DFT results

| Compound | Symmetry | System | Method | Remark | Result | experiment |
|---|---|---|---|---|---|---|
| Hf$_{6}$NiGa$_{2}$ | P-62m | -1.5% uniaxial strain along [0001], other dimensions held | DFT-r2SCAN | - | mean distance to the nearest neighbour 2.728 Å; shortest distance from Hf to its first shell of neighbours 2.553 Å; longest distance from Hf to its first shell of neighbours 3.294 Å | - |
| GaAl$_{5}$P$_{4}$As$_{2}$ | Cm | - | DFT (LDA) | - | hole mass (harmonic mean over directions) 0.342 m_e | - |
| Mg$_{2}$Pb$_{5}$S$_{5}$Se$_{2}$ | Cm | -1% uniaxial strain along [010] | DFT-HSE06 | - | calculated smallest direct gap 1.310 eV | - |
| Hf$_{5}$Pt$_{4}$Au | P4/mmm | on the lattice of Ti5Pt4Au | PET-OMat-S (machine-learned potential) | - | elastic constant C44 129.1 GPa; Poisson's ratio (Hill average) 0.373; longitudinal speed of sound in a polycrystal 4.614 km/s; transverse speed of sound in a polycrystal 2.079 km/s; elastic Debye temperature 278.2 K | - |
| GdSBr | P4/nmm | - | B3PW91 | - | magnetic moment 2.3 μB/atom | - |
| Pb$_{3}$Mg$_{5}$S$_{8}$ | P3m1 | - | DFT-PBEsol | - | calculated band gap 1.2 eV | - |
| Hg$_{2}$ZnSSe$_{2}$ | Cmc2$_{1}$ | - | DFT-r2SCAN | - | density 7.025 g/cm³; mean distance to the nearest neighbour 2.460 Å; lattice constant a 12.60 Å; lattice constant b 7.237 Å; lattice constant c 6.807 Å; mean distance from the Hg site to its 4 nearest neighbours 2.652 Å | - |
| Pt$_{3}$CuGe$_{6}$ | R-3m | +3% uniaxial strain along [0001] | optB88-vdW | - | density of states within about 0.2 eV of the Fermi level 0.352 states/eV per atom | - |
| PdSiP$_{2}$ | Ima2 | on the lattice of NiSiP2 | DFT-PBEsol | - | density of states within about 0.4 eV of the Fermi level 0.313 states/eV per atom | - |
| KBaTa$_{2}$O$_{6}$ | Fm-3m | - | MS2 | - | volume 13 Å³/atom | - |
| body-centered cubic niobium | - | -1.6% biaxial strain in the (110) plane | optB88-vdW | - | volume 18 Å³/atom | unstrained Nb (Im-3m): volume = 18.07 Å³/atom (diffraction) |
| Cu$_{6}$Ga | R-3m | on the lattice of Cu6Pb | HISS+SOC | doubtful: it relaxed to a cell whose proportions differ from the given one's by over 8% | calculated band gap 0.0 eV | - |
| alpha-TiCu$_{4}$ | - | - | BLYP | doubtful: it includes the strain energy of another functional's geometry | formation energy -0.1 eV/atom | TiCu4 (Pnma): formation enthalpy = -27.65 kJ/mol (calorimetry) |
| Au$_{2}$In$_{3}$Bi$_{2}$ | Fmm2 | - | DFT-r2SCAN | - | calculated band gap 0.0 eV | - |
| phosphoric acid | Cm | at 1 GPa | r2SCAN+D3(BJ) | doubtful | hole mass (harmonic mean over directions) 2.883 m_e | - |
| Na$_{3}$CaYTe$_{4}$ | P-43m | - | DFT-r2SCAN | doubtful: it includes the strain energy of another functional's geometry | formation energy -1.2 eV/atom | - |